First-principles data

crystal; space group; system; theory; remark; result; measured
ScLuTe2BrCl; Pmm2; +1.5% equibiaxial strain in (001); HSE06+D3; -; "computed direct gap E_g,dir 1.887 eV; energy relative to the unstrained structure 4.333 meV atom⁻¹; average of the two in-plane principal stresses (tension taken as positive) 1.347 GPa"; -
stannite-type SnZnAg2S4; -; -; PBEsol; -; "polycrystalline shear modulus in the Voigt-Reuss-Hill approximation 18.88 GPa; polycrystalline Young's modulus (Hill) 51.72 GPa; elastic stiffness constant C11 77.23 GPa; elastic stiffness constant C12 57.85 GPa; elastic stiffness constant C13 59.57 GPa; elastic stiffness constant C33 90.10 GPa"; -
MgSc3Mn2; P4/mmm; on the lattice of MgSc3Ru2; r²SCAN; "doubtful; without LO-TO splitting"; maximum zone-center phonon frequency (no LO-TO splitting) 287 cm^-1; -
BaSb2O6; Pbam; -; HSE06; -; ΔE_f -1.82 eV/atom; -
KNaOsO4; I-4; -; HSE06; without LO-TO splitting; maximum zone-center phonon frequency (no LO-TO splitting) 931 cm^-1; -
In3SbTe2; Immm; at 0.5 GPa; HSE06; -; minimum optical phonon frequency ω_min at the Γ point (imaginary modes negative) 46.33 cm^-1; -
ZnAu; P-6m2; at the lattice parameters of AuAl; HSE12s; without LO-TO splitting; maximum zone-center phonon frequency (no LO-TO splitting) 153 cm^-1; -
kotulskite (PdTe); P63/mmc; -0.75% uniaxial strain along [0001]; HISS; -; average volume per atom 21.2 Å³/atom; unstrained PdTe (P63/mmc): volume = 21.17 Å³/atom (diffraction)
KTlI2; R3m; +4.5% uniaxial strain along [11-20], other dimensions held; PBEsol; -; low-frequency dielectric constant 11.2; -
monoclinic Cu2GeS3; -; +1.5% (010) biaxial strain, out-of-plane dimension fixed; r²SCAN; without LO-TO splitting; maximum zone-center phonon frequency (no LO-TO splitting) 383 cm^-1; -
MoW2TaP4; Pmm2; -; HSE06; doubtful: it includes the strain energy of another functional's geometry; ΔE_f -0.67 eV/atom; -
CaCuO2; P4/mmm; +1% uniaxial strain along [100]; rev-vdW-DF2; without LO-TO splitting; maximum zone-center phonon frequency (no LO-TO splitting) 606 cm^-1; CaCuO2 (infinite-layer, P4/mmm): highest zone-centre phonon = 573 cm⁻¹ (film, 300 K, infrared reflectivity)
K6OTe2; P-3m1; -; HSE06; -; computed bandgap energy 2.58 eV; -
PbLiCa; I4/mmm; -; r²SCAN; -; average volume per atom 27.1 Å³/atom; PbLiCa (P-6m2): volume = 25.73 Å³/atom (293 K, diffraction)
ScS; P6_3/mmc; -; r²SCAN+rVV10; doubtful: it includes the strain energy of another functional's geometry; ΔE_f -2.15 eV/atom; ScS (Fm-3m): formation enthalpy = -2.14 eV/atom (powder, 298 K, mass-loss Knudsen effusion)
2H-WTe2; P63/mmc; +0.8% uniaxial strain along [0001]; rVV10; -; average volume per atom 26.8 Å³/atom; -
GeS2; Ibam; -; PET-OMAD-S+D3(BJ) (machine-learned potential); "doubtful: it relaxed to a cell whose proportions differ from the given one's by over 8%; without LO-TO splitting"; maximum zone-center phonon frequency (no LO-TO splitting) 447 cm^-1; -
Zn6S2Se3Te; P3m1; -; PBEsol; -; computed bandgap energy 0.29 eV; -
ScTa3Zr2; P-62m; -; r²SCAN; -; average volume per atom 20.5 Å³/atom; -
Ba4Tl3InSb4; Cm; -; PBEsol; doubtful; "mean high-frequency relative permittivity 14.99; n_avg (long-wavelength limit, mean over directions) 3.871"; -
WSnCu6Se4S4; Imm2; +1.6% equibiaxial strain in (010); r²SCAN+SOC; -; "energy relative to the unstrained structure 3.288 meV atom⁻¹; average of the two in-plane principal stresses (tension taken as positive) 1.546 GPa"; -
YNa2SbTe4; P2/m; -; r²SCAN; doubtful; electron effective mass 0.21 mₑ; -
AlCuPt2; P4/mbm; at the lattice parameters of Pt2PdAl; LDA; -; electronic density of states near the Fermi level (within about 0.4 eV) 0.394 states/eV per atom; -
AuPSeS; P1; -; r²SCAN+D3(BJ); -; "maximum phonon frequency at Γ (simulation cell) 568.9 cm^-1; energy relative to the composition-weighted average of AuPS2 and AuPSe2 in their Pm forms 1.095 meV atom⁻¹"; -